Computed values

With LDA, we obtain for full-Heusler TiRu2Al a V/N of 13.4 Å³ per atom.

Measurements on PtS (P42/mmc) find a volume of 18.36 Å³/atom (diffraction). With PBEsol, we obtain for tetragonal PtS a V/N of 18.3 Å³ per atom.

Measurements on Al (Fm-3m) find a volume of 16.41 Å³/atom (diffraction). With EAM (force field), we obtain for face-centered cubic Al a V/N of 16.6 Å³ per atom.

Experimentally, unstrained Li2O (Fm-3m) has a volume of 8.22 Å³/atom (diffraction). With PBEsol, we obtain for cubic Li2O (space group #225) (ε_biax = -3% in the (001) plane) a V/N of 7.6 Å³ per atom.

As measured, Hf (P63/mmc) has a volume of 22.35 Å³/atom (diffraction). Calculations on hcp Hf (space group P63/mmc) with r2SCAN yield a V/N of 22.4 Å³ per atom.

Calculations on hexagonal CuIr (space group #187) with PBEsol yield a V/N of 13.0 Å³ per atom.

With PET-OMAD-S (machine-learned potential), we obtain for cubic K3AgBr4 (space group #221) a V/N of 31.3 Å³ per atom.

Measurements on TiCu (P4/nmm) find a volume of 14.22 Å³/atom (diffraction). With PBE, we obtain for γ-TiCu (space group #129) a V/N of 14.4 Å³ per atom.

With PBEsol, we obtain for monoclinic NbP2 (space group #12) a V/N of 15.6 Å³ per atom.

Measurements on ZnO (P63mc) at ambient pressure find a volume of 11.80 Å³/atom (diffraction). With PBEsol, we obtain for wurtzite ZnO (space group P63mc) (at 4 GPa) a V/N of 11.5 Å³ per atom.

In the lab, LiBr (Fm-3m) shows a volume of 20.81 Å³/atom (diffraction). With PBEsol, we obtain for rock salt LiBr a V/N of 19.8 Å³ per atom.

With r2SCAN, we obtain for tetragonal RuIr (space group #123) a V/N of 13.8 Å³ per atom.